Computed values

According to GGA-PBE, monoclinic ordered In0.5Al1.5O3 in Cm (biaxial ε_∥ = -0.5%, (001) plane) has a volume of 10.8 Å³ per atom.
According to PBEsol+D3, trigonal ordered Cd0.5Hg0.5S0.5Se0.5 in P3m1 has a shear modulus (Hill average) of 13.93 GPa, a Young's modulus (Hill average) of 39.26 GPa, an elastic constant C11 of 96.59 GPa, an elastic constant C12 of 68.22 GPa and an elastic constant C13 of 57.31 GPa.
According to GGA-PBEsol, rhombohedral ordered Al1.5Ga0.5O3 in R-3 (biaxial ε_∥ = +2%, (0001) plane) has an energy relative to the unstrained cell of 10.99 meV/atom and a mean in-plane stress, positive in tension of 10.03 GPa.
According to GGA-PBE, monoclinic Ti2HfN3 in P2_1/m has a density of 8.445 g/cm³, a mean distance to the nearest neighbour of 2.136 Å, a lattice constant a of 5.353 Å, a lattice constant b of 3.084 Å, a lattice constant c of 7.534 Å and a β of the conventional cell of 90.29 °.
At the MACE-MPA-0 (machine-learned potential) level, NbTa2Ge2Si4 in C2 shows a bulk modulus of 221 GPa.
According to PET-OMat-S (machine-learned potential), orthorhombic ordered MgSi0.25Ge0.75 in Amm2 has a shear modulus (Hill average) of 17.65 GPa and a Young's modulus (Hill average) of 47.15 GPa.
According to GGA-PBE, beta-NaS in P63/mmc (+3% biaxial strain in the (11-20) plane) has a theoretical smallest direct gap of 1.140 eV.
According to rev-vdW-DF2, hexagonal ReSTe in P-6m2 has a density of states within about 0.2 eV of the Fermi level of 0.867 states/eV per atom.
According to PBE+D3(BJ), trigonal ReWS3Se in P3m1 has a formation energy of -0.59 eV per atom.
According to HSE06@PBE, hexagonal B4N3As in P-6m2 has a theoretical band gap of 0.39 eV.
At the GGA-PBEsol level, orthorhombic ordered Ta0.5Nb0.5WMo in Amm2 (uniaxial strain ∥ [010]: +2%, transverse dimensions constant) shows a density of states within about 0.2 eV of the Fermi level of 0.498 states/eV per atom, an energy relative to the unstrained cell of 7.580 meV/atom and a uniaxial stress, positive in tension of 7.445 GPa.
According to PET-OMat-S (machine-learned potential), rhombohedral ZnY2O4 in R3m (biaxial ε_∥ = -1.5%, (11-20) plane) has a volume of 14.5 Å³ per atom.
According to RPBE, tetragonal Al2Ir in P4/mmm (+1.5% axial strain in the [110] direction) has a density of states within about 0.2 eV of the Fermi level of 0.315 states/eV per atom, a mean Fermi velocity of 8.571 10⁵ m/s, an energy relative to the unstrained cell of 1.246 meV/atom and a uniaxial stress, positive in tension of 1.539 GPa.
At the GGA-PBEsol level, hexagonal VMo3S8 in P-6m2 (remark: doubtful: it includes the strain energy of another functional's geometry) shows a formation energy of -1.15 eV per atom.
At the GGA-PBEsol level, cubic SnAl2PbO6 in Fm-3m shows a theoretical band gap of 0.00 eV.
At the RPBE+D3 level, Ga in Cmce (-2.4% biaxial strain in the (001) plane) shows a volume of 19.5 Å³ per atom. Experiment gives unstrained Ga (Cmce) a volume of 19.59 Å³/atom (diffraction).